DFT results

Q: What does r2SCAN give for AgFO2Ti (I4/mcm, No. 140)?
A: The volume is 11 A^3/atom.

When Be (hcp, P63/mmc) is measured, the bulk modulus is 110 GPa (298 K, annealed).
Q: What does r²SCAN+rVV10 give for Be (beryllium) (P63/mmc, No. 194)?
A: The bulk modulus is 125 GPa.

In the lab, MgF2 (P42/mnm) shows a volume of 10.73 Å³/atom (diffraction).
Q: What does r²SCAN+rVV10 give for MgF2 (magnesium fluoride) (Pnma, No. 62)?
A: The volume is 11 A^3/atom.

Q: What does r2SCAN give for BeCo2Fe (Fm-3m, No. 225)?
A: The volume is 10 A^3/atom.

Q: What does r2SCAN give for PdPt5 (P-3m1) (remark: the magnetic order is undecided)?
A: The total magnetic moment per atom is 0.3 μB per atom.

Q: What does the study of adsorption in HSE06+D4 (starting from r²SCAN's structures) give for the (100) face of manganese aluminum oxide spinel (slab: large)?
A: The E_ads of CO (HSE06+D4) is -0.60 eV.

Q: What does r2SCAN give for the (130) face of CrB-type tantalum monoboride?
A: The surface energy σ is 3.7 J m⁻².

Q: What does r2SCAN give for Bi2MgO6 (magnesium bismuthate) (P-31m, No. 162)?
A: The mass density is 7.73 g/cm^3, the ΔE vs. competing phases is 123 meV/atom and the E_coh is 3.84 eV per atom.

Task: estimate the r2SCAN result for Dy2NaO4Rb (P63/mmc, No. 194).
Answer: modulus of elasticity in shear 54 GPa and elastic modulus 135 GPa

Q: What does r²SCAN+rVV10 give for the (310) surface of LiRh4In5 (P4/m)?
A: The work function is 4.5 eV.

Q: What does HSE06 give for Ba3PtS4Se2Zr (Cc, No. 9)?
A: The calculated minimum direct band gap is 2.50 eV.

Q: What does r2SCAN give for the (001) face of ordered Ge0.5Si0.5 (P21, No. 4)?
A: The surface energy σ is 1.2 J m⁻².

Q: What does r²SCAN+rVV10 give for Cl8K2Mg3 (R-3m, No. 166)?
A: The total magnetic moment per atom is 0.0 μB per atom.

Task: estimate the HSE06 result for Ba3K2O4 (R-3m, No. 166).
Answer: calculated bandgap energy 3.5 eV

Task: estimate the a learned potential, on slabs that it relaxed and DFT didn't result for AlTi4N4 (I4/m) (face: (0 0 1)).
Answer: area-weighted surface energy of the Wulff shape (MLIP-relaxed slabs, no DFT relaxation) 1.78 J m⁻², area fraction of the dominant facet family in the Wulff shape (MLIP-relaxed slabs, no DFT relaxation) 40 %, equilibrium morphology flatness from MLFF-optimised slabs without DFT re-optimisation 1, elongation of the Wulff construction from slabs optimized with a machine learning interatomic potential but not with DFT 1.09, equilibrium morphology sphericity (slabs optimised by ML potential, not by DFT) 0.86 and relative area of the {001} form in the equilibrium morphology (slabs optimised with a machine-learning force field, not by DFT) 32 %

Task: estimate the r2SCAN result for Gd4CuCr6O24 (P1) (remark: the magnetic order is undecided).
Answer: total magnetic moment per atom 0.8 μB per atom